DFT results

Formula, Symmetry, System, Method, Remark, Result, measured
Ir5Pt, No. 123, "(110) facet, 3.8 Å thin film", r²SCAN+SOC, doubtful, density of states within about 0.2 eV of the Fermi energy 1.741 states/eV per atom, -
cesium lead bromide (CsPbBr3), No. 63, -, DD-r²SCANH, -, calculated largest Eg near the Fermi energy 4.745 eV; calculated energy of the lowest unoccupied state relative to the highest occupied state 4.745 eV, -
As2LaPd2Sr, No. 164, "(11-20) facet, 4.3 Å thin film", r²SCAN, -, density of states within about 0.2 eV of the Fermi energy 1.159 states/eV per atom, -
AuIrTi, No. 12, "(100) facet, 13.1 Å thin film", GGA-PBEsol, -, γ_surf 2.18 J/m², -
AcCuTeO6, P312, "(11-20) surface, 5.2 Å film", r²SCAN, -, calculated Eg^dir 1.262 eV, -
As3Rh6SiSr, No. 187, "neutral Rh monovacancy (12-fold site), 33-atom supercell, referenced to the pure elements", r²SCAN, -, ΔEf 1.47 eV, -
triclinic bismuth tantalate, -, "La on the Ta site (site 1 of 2), site fraction 1/4", GGA-PBEsol, -, calculated largest Eg near the Fermi energy 1.923 eV; calculated energy of the lowest unoccupied state relative to the highest occupied state 1.103 eV, "undoped BiTaO4 (P-1): band gap = 3.06 eV (powder, UV-vis diffuse reflectance)"
Mg2O4Pd, No. 65, "Cu on the Pd site, site fraction 1/4", HSE, -, "lattice constant a 5.970 angstrom; lattice constant b 8.379 angstrom; unit-cell parameter c 2.980 angstrom; doped-site bond distance d_avg, averaged over the 6 nearest neighbours 1.928 angstrom; volumetric strain based on volume per atom -1.326 %", -
mitrofanovite Pt3Te4, -, "Li on the Pt site (next to 3 Pt and 3 Te), site fraction 1/12", MS-PBEl, doubtful: it includes the strain energy of another functional's geometry, energy of substitution 0.82 eV, -
MgAc2O4, I4/mmm, "(100) surface, 9.8 Å film", SOGGA, doubtful: it includes the strain energy of another functional's geometry, γ_surf 1.17 J/m², -
Al3Ca3NiSi2, No. 189, "(10-10) facet, 5.9 Å thin film", HSE, -, density of states within about 0.2 eV of the Fermi energy 0.736 states/eV per atom, -
BaIrNiCu, R3m, "(11-20) surface, 6.3 Å film", HISS, -, workfunction 3.01 eV, -
F8MgSrZn2, No. 65, "(010) facet, 7.0 Å thin film", GGA-PBEsol, -, calculated Eg^dir 4.623 eV, -
BW3, No. 63, "(010) facet, 13.8 Å thin film", OFR2, doubtful: it includes the strain energy of another functional's geometry, γ_surf 3.31 J/m², -
Fe2GeHf, No. 225, -, PBEsol+DMFT, -, long-time d-shell moment in the paramagnet (maximum over sites) 0.072 Bohr magnetons; max. d-shell μ_inst 1.608 Bohr magnetons, -
Ge8RuSi7, No. 115, dopants on mutually distant sites, HSE, -, calculated largest Eg near the Fermi energy 0.584 eV; calculated energy of the lowest unoccupied state relative to the highest occupied state 0.584 eV, -
InSb3SeTe5, No. 160, "neutral Te monovacancy (site 4 of 5), 40-atom supercell", rVV10, -, density of states within about 0.4 eV of the Fermi energy 0.271 states/eV per atom, -
AlSi2Zr2, -, "slab cut parallel to the (100) plane, ~8 Å thick, indexed on the ordered crystal's axes, outermost Al replaced by In", N12-SX, -, calculated E_gap 0.00 eV, -
Pb4S3Se, No. 11, "(010) facet, 10.5 Å thin film", N12, -, ionisation energy 4.35 eV, -
Ga5PtSc3, No. 189, "(10-10) facet, 17.2 Å thin film", r²SCAN+SOC, -, density of states within about 0.2 eV of the Fermi energy 0.393 states/eV per atom, -
Co3Mo2Rh3, No. 6, -, GGA-PBEsol, -, enthalpy of formation -0.16 eV atom⁻¹, -
CoNb2Se6, No. 12, -, rev-vdW-DF2, -, enthalpy of formation -0.65 eV atom⁻¹, -
chalcopyrite silver gallium selenide, -, "Nb on the Ga site, site fraction 1/8", r²SCAN+D3(BJ), -, net μ_spin per cell 1.972 Bohr magnetons; largest single-site spin moment (m_max) 1.294 Bohr magnetons, -
Bi2Al4O9, Pbam, "Ti substituting for Bi, 1 in 4", HSE, -, "lattice constant a 7.702 angstrom; lattice constant b 8.064 angstrom; unit-cell parameter c 5.715 angstrom; doped-site bond distance d_avg, averaged over the 4 nearest neighbours 1.972 angstrom; volumetric strain based on volume per atom -0.860 %", -
LiNbO2, P63/mmc, "As substituting for Li, 1 in 8", r²SCAN, -, net μ_spin per cell 2 Bohr magnetons; largest single-site spin moment (m_max) 0.790 Bohr magnetons, -
Cu4NaO12Te2Tl3, No. 12, -, r²SCAN, not the ground state, lattice constant a 12.99 angstrom; lattice constant b 9.371 angstrom; unit-cell parameter c 5.239 angstrom, -
Li5NaO6, No. 155, -, GGA-PBEsol, -, "ε∞ (isotropic average) 2.902; n_avg (long-wavelength limit, mean over directions) 1.704", -
Hf3S2Se8Sn2, No. 164, "neutral Se monovacancy (site 3 of 4), 45-atom supercell", r²SCAN+D3(BJ)-ATM, "doubtful: the moment doesn't fit the electron count, so bands are partly filled on this k-mesh", net μ_spin per cell 1.406 Bohr magnetons; largest single-site spin moment (m_max) 0.222 Bohr magnetons, -
BrI4Na5, No. 139, "S on the I site (site 2 of 2), site fraction 1/12", r²SCAN+D4, -, net μ_spin per cell 1 Bohr magnetons; largest single-site spin moment (m_max) 0.751 Bohr magnetons, -
HgS2Zr, No. 166, "(11-20) facet, 7.2 Å thin film", GGA-PBEsol, -, electron affinity χ 4.46 eV, -
In2SeTe, No. 164, "freestanding sheet, 2-layer stack", HSE12s, -, calculated E_gap 1.59 eV, -
Co5CuGa4, No. 123, "(110) facet, 4.0 Å thin film", r²SCAN, doubtful, workfunction 4.61 eV, -